* Ta2VO6 (C2/m): r²SCAN volume 12.5 Å³ per atom [lab value: Ta2VO6 (P42/mnm): volume 11.05 Å³/atom (diffraction)]
* Co2WSiGe (#63): r²SCAN volume 12.7 Å³ per atom
* La3Au4Sn2 (#12): GGA-PBEsol volume 24.5 Å³ per atom
* CdCoO2 (#123): GGA-PBEsol volume 11.3 Å³ per atom
* SnGeSiO6 (#149): MACE-MPA-0 (machine-learned potential) volume 9.9 Å³ per atom
* RuC2 (#59): LDA volume 9.1 Å³ per atom
* MnFeAl2 (#119): GGA-PBEsol volume 12.7 Å³ per atom
* Cs2Br2Cl3F (P3m1): HSE volume 46.1 Å³ per atom
* Sr2Sb2O2Te3 (#12): r²SCAN volume 27.7 Å³ per atom
* Ba2SrFeSn2O9 (P3m1): r²SCAN volume 13.2 Å³ per atom
* LiCa5Zn5Sn (#44): GGA-PBEsol volume 22.6 Å³ per atom
* pyrite-type rhodium(IV) oxide: r²SCAN volume 9.4 Å³ per atom
* Ti4MoWP4 (P4/m): PET-OMAD-S (machine-learned potential) volume 13.7 Å³ per atom
* magnesium hafnate (MgHfO3) (#148): r²SCAN volume 11.3 Å³ per atom
* PdCd3 (P63/mmc): N12 volume 19.8 Å³ per atom
* Au4Sn2Bi3 (#12): r²SCAN volume 25.1 Å³ per atom
* Mo12Rh3Pb (#202): MACE-MPA-0 (machine-learned potential) volume 16.0 Å³ per atom
* Mg4Ag4BiSb3 (#107): MACE-MPA-0 (machine-learned potential) volume 22.8 Å³ per atom
* Ta3V2Ni (#65): r²SCAN volume 15.2 Å³ per atom
* RbGeSbBr6 (P312): GGA-PBEsol volume 37.5 Å³ per atom
* Fe13Ir3 (#123): HSE volume 12.9 Å³ per atom
* ScAuAg (#129): r²SCAN+SOC volume 18.4 Å³ per atom
* potassium hexafluorophosphate (KPF6) (#148): HSE (remark: doubtful) volume 14.0 Å³ per atom [lab value: KPF6 (Pa-3): volume 14.32 Å³/atom (diffraction)]
* CaMgP2Te5Se (#1): HSE06+D3 volume 31.1 Å³ per atom
* SrGa2O4 (Fd-3m): SOGGA11 volume 12.9 Å³ per atom [lab value: SrGa2O4 (P21/c): volume 14.42 Å³/atom (diffraction)]
* Hf3ZrIr4Sn4 (#6): GGA-PBEsol volume 19.0 Å³ per atom
* RhCoPt2 (R-3m): r²SCAN (remark: doubtful) volume 14.1 Å³ per atom
* AgSbS3 (#12): PET-OMat-S (machine-learned potential) volume 24.7 Å³ per atom
* Ba2PdTe (#74): PET-OMAD-S+D3(BJ) (machine-learned potential) volume 35.8 Å³ per atom
* CsTl2NbTe2Se2 (#42): HSE volume 37.9 Å³ per atom
* alpha-lithium azide: r²SCAN volume 10.7 Å³ per atom
* BaAg2VSe4 (#23): GGA-PBEsol volume 25.3 Å³ per atom